DFT results

compound & symmetry & case & experiment & theory & remark & result \\
\hline
ordered W$_{0.5}$Mo$_{0.5}$Se$_{2}$ & P$\bar{6}$m2 & - & W0.5Mo0.5Se2 (monolayer, P63/mmc): optical gap 1.65 eV (monolayer, 12 K, photoluminescence) & HSEsol & - & calculated widest gap near the Fermi level 1.392 eV; calculated gap between filled and empty levels 1.392 eV \\
SnS2 & - & sheet & - & HSE06 & - & calculated widest gap near the Fermi level 2.393 eV; calculated gap between filled and empty levels 2.393 eV \\
ordered KCl$_{0.6}$Br$_{0.4}$ & R$\bar{3}$m & - & - & HSEsol & - & calculated widest gap near the Fermi level 5.746 eV; calculated gap between filled and empty levels 5.746 eV \\
cobalt gallate & I4$_{1}$/amd & Al replacing Co, substitution level 1/4 & undoped CoGa2O4 (spinel, Fd-3m): optical gap 3.55 eV (single crystal, ellipsometry) & HSE03 & doubtful: the moment doesn't fit the electron count, so bands are partly filled on this k-mesh & calculated widest gap near the Fermi level 1.251 eV; calculated gap between filled and empty levels 0.000 eV; net spin moment of the cell 3.497 μB; largest spin moment on one atom 2.707 μB \\
SnZnLi$_{2}$Se$_{4}$ & I$\bar{4}$ & Bi replacing Zn, substitution level 1/4 & undoped SnZnLi2Se4 (Pc): band gap 2.0 eV (powder, diffuse reflectance) & PBE & - & calculated widest gap near the Fermi level 0.986 eV; calculated gap between filled and empty levels 0.000 eV \\
Zn$_{5}$Mg$_{2}$O$_{7}$ & R3m & - & - & PBEsol & - & calculated widest gap near the Fermi level 1.142 eV; calculated gap between filled and empty levels 1.142 eV \\
titanium orthosilicate & F$\bar{4}$3m & F replacing O, with 6.25% fluorine & - & PBEsol & - & calculated widest gap near the Fermi level 3.921 eV; calculated gap between filled and empty levels 0.000 eV \\
ordered Cd$_{0.5}$Zn$_{0.5}$S$_{0.5}$Se$_{0.5}$ & P3m1 & - & Cd0.5Zn0.5S0.5Se0.5 (wurtzite, P63mc): band gap 2.45 eV (film, 300 K, optical transmission) & HSE06 & - & calculated widest gap near the Fermi level 2.426 eV; calculated gap between filled and empty levels 2.426 eV \\
YLuSe₂F₂ & #166 & point defect Ca_Lu, 1 in every 4 substituted & - & PBEsol & - & calculated widest gap near the Fermi level 1.893 eV; calculated gap between filled and empty levels 0.000 eV \\
Sn$_{2}$SH$_{2}$ & C2/m & - & - & r2SCAN & - & calculated widest gap near the Fermi level 0.553 eV; calculated gap between filled and empty levels 0.553 eV \\
ordered In$_{0.6}$Al$_{0.4}$P$_{0.4}$As$_{0.6}$ & Cm & - & - & r2SCAN+D4 & - & calculated widest gap near the Fermi level 1.112 eV; calculated gap between filled and empty levels 1.112 eV \\
ordered Ga$_{0.25}$Al$_{0.75}$N & C222 & -2.4% biaxial epitaxial strain on (110), i.e. {100} referred to the cubic parent cell & Ga0.25Al0.75N (alloy, wurtzite, P63mc): band gap 5.25 eV (film, 300 K, deep-UV photoluminescence) & HSEsol & - & calculated widest gap near the Fermi level 4.261 eV; calculated gap between filled and empty levels 4.261 eV \\
ordered Ga$_{0.75}$Al$_{0.25}$As$_{0.5}$P$_{0.5}$ & P1 & - & - & LDA & - & calculated widest gap near the Fermi level 1.020 eV; calculated gap between filled and empty levels 1.020 eV \\
PtRb$_{2}$S$_{2}$ & Immm & - & - & PBE & - & calculated widest gap near the Fermi level 1.177 eV; calculated gap between filled and empty levels 1.177 eV \\
ilmenite zinc metastannate & - & - & band gap 3.7 eV (powder, optical absorption) & HSE06@PBE & - & calculated widest gap near the Fermi level 3.007 eV; calculated gap between filled and empty levels 3.007 eV \\
ordered In$_{0.25}$Ga$_{0.75}$As & Amm2 & neutral vacant Ga site (site 2 of 2), 32-atom supercell & In0.25Ga0.75As (alloy, F-43m): band gap 1.18 eV (film, strained on GaAs, optical measurement) & r2SCAN & - & calculated widest gap near the Fermi level 0.648 eV; calculated gap between filled and empty levels 0.000 eV \\
boron nitride & P$\bar{6}$m2 & C replacing N (site 2 of 2), substitution level 1/18 & undoped BN (P-6m2): optical gap 6.04 eV (deep-UV cryogenic micro-photoluminescence of the exciton) & r2SCAN+rVV10 & - & calculated widest gap near the Fermi level 2.975 eV; calculated gap between filled and empty levels 1.117 eV \\
high-temperature clinopyroxene CrLiSi$_{2}$O$_{6}$ & - & neutral Si antisite on the Cr site, 40-atom supercell & - & PBE & - & calculated widest gap near the Fermi level 1.454 eV; calculated gap between filled and empty levels 0.000 eV \\
cubic tin dioxide & Pa$\bar{3}$ & In replacing Sn, substitution level 1/8 & undoped SnO2 (tetragonal, P42/mnm): band gap 3.6 eV & PBE & - & calculated widest gap near the Fermi level 0.747 eV; calculated gap between filled and empty levels 0.000 eV \\
monoclinic potassium hexabromostannate & - & - & - & HSE06@PBE & doubtful & calculated widest gap near the Fermi level 2.791 eV \\
GeSi3O8 & Immm & - & - & B3LYP & - & calculated widest gap near the Fermi level 6.198 eV; calculated gap between filled and empty levels 6.198 eV \\
HfSnS2Se2 & P3m1 & neutral Se-on-S antisite (next to 3 Sn), 24-atom cell & - & PBE+D3(BJ) & - & calculated widest gap near the Fermi level 0.626 eV; calculated gap between filled and empty levels 0.626 eV \\
ordered Ge$_{1.5}$Si$_{1.5}$N$_{4}$ & Pm & Sn replacing Si (site 2 of 3), substitution level 1/6 & - & HSE06@PBE & - & calculated widest gap near the Fermi level 4.280 eV; calculated gap between filled and empty levels 4.280 eV \\
GaCoNa$_{2}$O$_{4}$ & C2/m & - & - & PBEsol & - & calculated widest gap near the Fermi level 1.075 eV; calculated gap between filled and empty levels 1.075 eV \\